Simulation summary

We ran r2SCAN meta-GGA on tetragonal BaBi2O2F4 (space group I4/mmm) and found that its volume per atom is 16.5 Å³/atom.

When Chevrel phase CaMo6S8 is calculated with r2SCAN meta-GGA, the volume per atom is 18.6 Å³/atom.

We ran r2SCAN+rVV10 on TlScHfS4 (space group Cmc21) and found that its volume per atom is 22.1 Å³/atom.

We ran HSE06 hybrid DFT on rhombohedral Ba2LaOsO6 (space group R-3) and found that its volume per atom is 15.7 Å³/atom.

When LiLaSnP2 (space group P21/m) is calculated with r2SCAN meta-GGA, the volume per atom is 25.7 Å³/atom.

Experiment gives GeF2 (P212121) a volume of 16.73 Å³/atom (diffraction). We ran r2SCAN meta-GGA on orthorhombic GeF2 (space group Cmc2_1) and found that its volume per atom is 20.7 Å³/atom.

Experimentally, CrO(OH) (Pmn21) has a volume of 7.82 Å³/atom (diffraction). We ran PBE+U on cubic CrO(OH) (space group P2_13) and found that its volume per atom is 7.7 Å³/atom.

When tetragonal PdPtCuGa (space group P4/nmm) is calculated with r2SCAN meta-GGA, the volume per atom is 13.8 Å³/atom.

We ran r2SCAN+rVV10 on rhombohedral AlAcF6 (space group R-3m) and found that its volume per atom is 12.1 Å³/atom.

When rhombohedral Lu2Co15Zn2 (space group R-3m) is calculated with r2SCAN meta-GGA, the volume per atom is 12.6 Å³/atom.

When monoclinic Sr3Pt17Au5 (space group C2/m) is calculated with DFT (PBEsol), the volume per atom is 18.2 Å³/atom.

When orthorhombic YNiAlB (space group Cmcm) is calculated with r2SCAN meta-GGA, the volume per atom is 14.5 Å³/atom.